DFT results

When HgTe3Zn2 (Imm2, No. 44) is calculated with HSE06, the cell volume per atom is 31 Å^3/atom.
When Ag2La3Si4Zn2 (Immm, No. 71) is calculated with r2SCAN, the cell volume per atom is 21 Å^3/atom.
We ran r2SCAN on Nb2Cr3Al (R-3m) and found that its cell volume per atom is 14 Å^3/atom.
We ran r2SCAN on CsCl-type SbY (Pm-3m, No. 221) and found that its cell volume per atom is 27 Å^3/atom. Experimentally, SbY (Fm-3m) has a volume of 29.28 Å³/atom (diffraction).
When Cu2Tl2Zr3 (Cmmm, No. 65) is calculated with r2SCAN, the cell volume per atom is 20 Å^3/atom.
We ran r2SCAN on Li3Sc5Se8 (R-3m, No. 166) and found that its cell volume per atom is 20 Å^3/atom.
When 2H-NbSe2 is calculated with r2SCAN, the cell volume per atom is 24 Å^3/atom. In the lab, it shows a volume of 21.44 Å³/atom (diffraction).
When Cu2GeMgSe4 (I-42m, No. 121) is calculated with r2SCAN, the cell volume per atom is 23 Å^3/atom.
When SiY2 (Cmcm, No. 63) is calculated with r2SCAN, the cell volume per atom is 26 Å^3/atom.
We ran r2SCAN on Cu2HfS4Tl2 (C2/m, No. 12) and found that its cell volume per atom is 21 Å^3/atom.
When O11Rb2Sb4 (C2/m, No. 12) is calculated with HSE06, the cell volume per atom is 16 Å^3/atom. Experimentally, it has a volume of 15.59 Å³/atom (120 K, diffraction).
We ran r2SCAN on In3Se2 (R-3m, No. 166) and found that its cell volume per atom is 27 Å^3/atom.